Simulation summary

Hf2Ni3Si4 (space group Cmce)
functional: GGA-PBE
lattice parameter a: 5.183 Å
length of lattice vector b: 13.66 Å
c lattice constant: 6.873 Å

CoNi3Si8 (space group #47), ε_biax = -2% in the (001) plane
functional: GGA-PBE
lattice parameter a: 3.753 Å
length of lattice vector b: 5.292 Å
c lattice constant: 7.784 Å
density ρ: 4.938 g cm⁻³
mean nearest-neighbour distance: 2.309 Å
shortest Co–X distance (X in the first shell): 2.302 Å

rock-salt cesium fluoride (space group #225)
functional: GGA-PBEsol
lattice parameter a: 5.957 Å
density ρ: 4.773 g cm⁻³
mean nearest-neighbour distance: 2.979 Å
shortest interatomic distance involving Cs: 2.979 Å
lab value: a = 6.01 Å (rock-salt, 298 K), density 4.64 g/cm³ (single crystal)

Pt2Ni2GeSi3 (space group #6), under uniaxial strain of -1.5% in the [100] direction
functional: GGA-PBE
lattice parameter a: 5.370 Å
length of lattice vector b: 3.526 Å
c lattice constant: 5.962 Å
density ρ: 9.772 g cm⁻³
mean nearest-neighbour distance: 2.349 Å
shortest Ni–X distance (X in the first shell): 2.322 Å

Ru4Ge3Si (space group #146)
functional: GGA-PBE
lattice parameter a: 6.892 Å
c lattice constant: 8.333 Å
density ρ: 9.450 g cm⁻³
mean nearest-neighbour distance: 2.444 Å
shortest Ge–X distance (X in the first shell): 2.461 Å
distance from Ge to its farthest first-shell neighbor: 3.047 Å

KYS2 (space group #166), ε_biax = +1.5% in the (0001) plane
functional: GGA-PBE
lattice parameter a: 4.113 Å
c lattice constant: 21.88 Å
density ρ: 2.985 g cm⁻³
mean nearest-neighbour distance: 2.898 Å
shortest S–X distance (X in the first shell): 2.788 Å
distance from S to its farthest first-shell neighbor: 2.788 Å
lab value: unstrained KYS2 (α-NaFeO2 type, R-3m): a = 4.022 Å (X-ray diffraction)

Mo3SnS8 (space group #25), ε_biax = +2.4% in the (010) plane
functional: PBE+D3(BJ)
lattice parameter a: 3.302 Å
length of lattice vector b: 11.76 Å
c lattice constant: 5.933 Å
density ρ: 4.777 g cm⁻³
mean nearest-neighbour distance: 2.439 Å
shortest Mo–X distance (X in the first shell): 2.406 Å

Fe6GaSn (space group #187), pressurized to 7.5 GPa
functional: GGA-PBE
lattice parameter a: 5.235 Å
c lattice constant: 4.215 Å
density ρ: 8.689 g cm⁻³
mean nearest-neighbour distance: 2.510 Å
shortest Fe–X distance (X in the first shell): 2.428 Å
distance from Fe to its farthest first-shell neighbor: 2.807 Å

Al2MnCu (space group #123)
functional: GGA-PBE
lattice parameter a: 2.811 Å
c lattice constant: 6.695 Å
density ρ: 5.414 g cm⁻³
mean nearest-neighbour distance: 2.594 Å

perovskite gadolinium chromite
functional: PBE+U
lattice parameter a: 5.625 Å
length of lattice vector b: 7.720 Å
c lattice constant: 5.377 Å
lab value: a = 5.527, b = 7.614, c = 5.319 Å (powder, 295 K, X-ray Rietveld, on the paper's own axes)

Sr2RuNbO6 (space group #87)
functional: GGA-PBEsol
lattice parameter a: 5.577 Å
c lattice constant: 7.947 Å
density ρ: 6.250 g cm⁻³
mean nearest-neighbour distance: 2.111 Å
shortest Ru–X distance (X in the first shell): 1.996 Å
distance from Ru to its farthest first-shell neighbor: 1.998 Å

BaPbZr2O6 (space group #25)
functional: GGA-PBEsol
lattice parameter a: 4.171 Å
length of lattice vector b: 8.333 Å
c lattice constant: 4.203 Å
density ρ: 7.081 g cm⁻³
mean nearest-neighbour distance: 2.184 Å